DFT results

Calculations on the (101) facet of Nb$_{4}$GaGe (niobium gallium germanide) (P4/mcc) (4.0 Å thick) with r²SCAN yield a computed band gap of 0.00 eV.
Calculations on V$_{11}$Cr intermetallic (Cmmm) with HSEsol yield a computed band gap of 0.00 eV.
With HISS, we obtain for the Sn$_{2}$Si$_{5}$C (010) surface (Cm) (3.9 Å thick) a computed band gap of 0.98 eV.
With HSE06, we obtain for the (11-20) surface of trigonal RbNiInCl6 (No. 149) (thickness t = 9.5 Å) a computed band gap of 3.88 eV.
With MGGAC, we obtain for a (001) film of SrCo$_{4}$Ge$_{6}$ (strontium cobalt germanide) (thickness ≈ 8 Å, indices referred to the ordered cell, Pb substituted for the outermost Ge) a computed band gap of 0.00 eV.
Calculations on the (100) facet of MoP$_{2}$ (molybdenum phosphide) (Cmc2$_{1}$) (9.4 Å thick) with HSE06 yield a computed band gap of 0.00 eV. In the lab, bulk MoP2 (orthorhombic Cmc21) shows a band gap of 0 eV (metallic, no gap).
Calculations on the (110) facet of VO$_{2}$ (vanadium oxide) (Cmcm) (14.0 Å thick) with HSE06 yield a computed band gap of 1.46 eV. When bulk VO2 (monoclinic) is measured, the band gap is 0.7 eV (semiconducting phase below 68 C).
With HSE06, we obtain for the (110) facet of AgAl intermetallic (P4/mmm) (10.1 Å thick) a computed band gap of 0.00 eV.
With PBEsol+DMFT, we obtain for Hf$_{2}$CrIn intermetallic (P4/mmm) a computed band gap of 0.00 eV.
With SCAN+rVV10, we obtain for the IrAsTe (110) surface (P2$_{1}$/c) (13.1 Å thick) a computed band gap of 0.00 eV.
Calculations on the Cd$_{3}$O$_{2}$Cl$_{2}$ (010) surface (P2$_{1}$/c) (10.1 Å thick) with PBEsol yield a computed band gap of 1.38 eV.
Calculations on a sheet of HfSn2S3Se3 (R3) (2 layers) with HSE06+D3 yield a computed band gap of 1.10 eV.
Calculations on the (110) surface of LaPd2GeSb (P4/nmm) (6.7 Å film) with mBEEF yield a computed band gap of 0.00 eV.
Calculations on the (001) facet of TaSn intermetallic (P2$_{1}$3) (13.5 Å thick) with HSE03 yield a computed band gap of 0.00 eV.
With BEEF-vdW, we obtain for the (111) facet of Ti$_{6}$Sn$_{2}$O (titanium tin oxide) (Fm$\bar{3}$m) (19.1 Å thick) a computed band gap of 0.00 eV.
Calculations on the HgAg$_{2}$SiSeTe$_{3}$ (010) surface (Cm) (8.8 Å thick) with HSE06 yield a computed band gap of 1.97 eV.
Calculations on the (001) surface of FeAs4 (C2/m) (9.3 Å film) with PBEsol yield a computed band gap of 0.00 eV.
With LDA, we obtain for the (100) surface of In4SbSe3 (I4/mmm) (14.7 Å film) a computed band gap of 0.00 eV.
With r2SCANh, we obtain for AgSbS$_{2}$ (Pnma) a computed band gap of 1.98 eV. When AgSbS2 (phase not stated) is measured, the band gap is 1.73 eV.
Calculations on the (11$\bar{2}$0) facet of TaWC$_{2}$ (tantalum tungsten carbide) (P$\bar{6}$m2) (5.9 Å thick) with HSEsol yield a computed band gap of 0.00 eV.
Calculations on a (100) film of TaRuRhGe (tantalum ruthenium rhodium germanide) (t ≈ 8 Å, outermost Rh atoms replaced with Co) with r²SCAN yield a computed band gap of 0.00 eV.
Calculations on the (010) facet of AgCu$_{5}$ intermetallic (Cmmm) (10.9 Å thick) with LDA yield a computed band gap of 0.00 eV.
Calculations on the (11$\bar{2}$0) facet of Zr$_{2}$Pd$_{3}$NiAl$_{2}$ intermetallic (P3m1) (10.5 Å thick) with HISS yield a computed band gap of 0.00 eV.
Calculations on the (11$\bar{2}$0) facet of CaVB$_{4}$ (calcium vanadium boride) (P6/mmm) (7.6 Å thick) with r²SCAN yield a computed band gap of 0.00 eV.
With TM, we obtain for Cs$_{3}$F$_{2}$Cl (P$\bar{3}$m1) a computed band gap of 4.77 eV.
With LDA, we obtain for the Bi$_{2}$SeO$_{6}$ (110) surface (Ccce) (8.0 Å thick) a computed band gap of 2.51 eV.
Calculations on the (010) facet of Au$_{5}$Zn$_{2}$Al$_{2}$ intermetallic (C2/m) (4.4 Å thick) with HSE06 yield a computed band gap of 0.00 eV.
With r2SCAN+SOC, we obtain for the (100) facet of BaMgAu intermetallic (P4/nmm) (13.4 Å thick) a computed band gap of 0.00 eV.
With HSE06, we obtain for the (001) surface of RbAuBr4 (P21/c) (4.4 Å film) a computed band gap of 2.58 eV.
Calculations on the (110) surface of full-Heusler HfNi2Sn (Fm-3m) (11.0 Å film) with TM yield a computed band gap of 0.00 eV. In experiments on bulk HfNi2Sn (Heusler, Fm-3m), the band gap is 0 eV (a metal, no gap).
Calculations on a (10-10) film of Y$_{3}$Rh$_{2}$Au$_{3}$ intermetallic (thickness ≈ 12 Å, indices referred to the ordered cell, Pd substituted for the outermost Rh) with LDA yield a computed band gap of 0.00 eV.
With HSE06, we obtain for Hg$_{3}$CdSe$_{3}$Te (R3m) a computed band gap of 0.17 eV.